DFT results

AlLiSe2 (space group Cmmm) by r2SCAN → theoretical density 3.25 g/cm^3, formation energy ΔEcp relative to the most competing phases 34 meV/atom, cohesion energy 3.79 eV atom⁻¹
vacancy-ordered double perovskite Rb2PtBr6 (space group Fm-3m) by r2SCAN → theoretical density 4.82 g/cm^3, formation energy ΔEcp relative to the most competing phases -123 meV/atom, cohesion energy 2.88 eV atom⁻¹
CoCl2 (space group P-3m1) by r2SCAN+rVV10 → theoretical density 3.72 g/cm^3, formation energy ΔEcp relative to the most competing phases 33 meV/atom, cohesion energy 3.58 eV atom⁻¹; vs experimental value: CoCl2 (R-3m): density = 3.37 g/cm³ (298 K), cohesive energy = 3.47 eV per atom
Pd2EuSi2 (space group I4/mmm) by r2SCAN → theoretical density 7.85 g/cm^3, formation energy ΔEcp relative to the most competing phases -60 meV/atom, cohesion energy 4.79 eV atom⁻¹, density of states at the Fermi energy 0.74 per eV per atom
YCuSeS (space group P21/c) by HSE06 → theoretical energy gap 1.71 eV
Cu2TeSe3 (space group P63cm) by r2SCAN+rVV10 → ΔHf -0.03 eV atom⁻¹
ZrAuAl (space group P-6m2) by r2SCAN → cell volume per atom 18.5 Å³ per atom
Y4GeS2Br4 (space group P-3m1) by r2SCAN → ΔHf -1.98 eV atom⁻¹
matlockite-type CaHCl by r2SCAN+rVV10 → theoretical energy gap 4.19 eV
NiAgF6 (space group P-1) by r2SCAN+U → cell volume per atom 12.2 Å³ per atom
Ac2HAsO2 (space group Cm) by r2SCAN → theoretical density 7.77 g/cm^3
GaTl2LiF6 (space group Fm-3m) by HSE06 → cell volume per atom 14.3 Å³ per atom
Al3FeO6 (space group Cm) by r2SCAN → ΔHf -2.80 eV atom⁻¹
TlMo3Te3 (space group P63/m) by r2SCAN+rVV10 → theoretical energy gap 0.00 eV
SnRa2Cl6 (space group P31m) by r2SCAN+rVV10 → theoretical density 4.96 g/cm^3, formation energy ΔEcp relative to the most competing phases 8 meV/atom, cohesion energy 4.01 eV atom⁻¹
Ga3ZnNiGd (space group Pmma) by r2SCAN+rVV10 → cell volume per atom 16.4 Å³ per atom
CrBaS2 (space group Cmcm) by PBE → largest local moment 2.86 μB, net magnetization 0.00 T, energy change from FM to the most stable non-FM ordering -348 meV per magnetic atom
TaCsS3 (space group Cmc21) by HSE06 → theoretical lowest direct bandgap 1.28 eV
EuSr3O4 (space group C2/m) by r2SCAN → magnetization M 0.88 μB per atom
Co6Ta7 μ phase by r2SCAN → cell volume per atom 14.1 Å³ per atom
Nb6C3Te5 (space group Cm) by PBE → ΔHf -0.49 eV atom⁻¹
calcite-type InBO3 (space group R-3c) by PBE → bulk elastic modulus 150 GPa; vs experimental value: bulk modulus = 158 GPa (synchrotron powder XRD in a diamond anvil cell at room temperature)
SnFeF5 (space group P-1) by PBE → ΔHf -2.21 eV atom⁻¹
CuNaK2F6 (space group Fm-3m) by r2SCAN → theoretical density 3.37 g/cm^3, formation energy ΔEcp relative to the most competing phases -45 meV/atom, cohesion energy 3.80 eV atom⁻¹
Tl4Rh6Sr (space group P-6m2) by r2SCAN → ΔHf 0.08 eV atom⁻¹
Rh3VRb2As4 (space group P42/mcm) by r2SCAN+rVV10 → ΔHf -0.62 eV atom⁻¹
NbHf2N2 (space group I4/mmm) by PBE → theoretical density 11.80 g/cm^3, formation energy ΔEcp relative to the most competing phases 49 meV/atom, cohesion energy 7.35 eV atom⁻¹, density of states at the Fermi energy 0.47 per eV per atom
Ba3Mn2O8 (space group R-3m), element: Mn by PBEsol+U+V → mean U_LR 7.15 eV, average metal–ligand intersite Hubbard V from linear response 2.24 eV, d-projected weight at the valence-band maximum (VBM) within PBEsol+U+V 20 %
Ti3P (space group Pm-3n) by r2SCAN → theoretical density 4.92 g/cm^3, cohesion energy 4.97 eV atom⁻¹, density of states at the Fermi energy 1.388 per eV per atom; vs experimental value: Ti3P (P42/n): density = 4.624 g/cm³ (X-ray)
Cu9O8 (space group P2/m) by r2SCAN → theoretical density 5.57 g/cm^3, cohesion energy 4.04 eV atom⁻¹, density of states at the Fermi energy 0.101 per eV per atom
NaYO2 (space group I41/amd) by r2SCAN → cell volume per atom 13.5 Å³ per atom; vs experimental value: NaYO2 (C2/c): volume = 13.62 Å³/atom (diffraction)
V4NiP (space group P4/mcc) by r2SCAN → magnetization M 0.33 μB per atom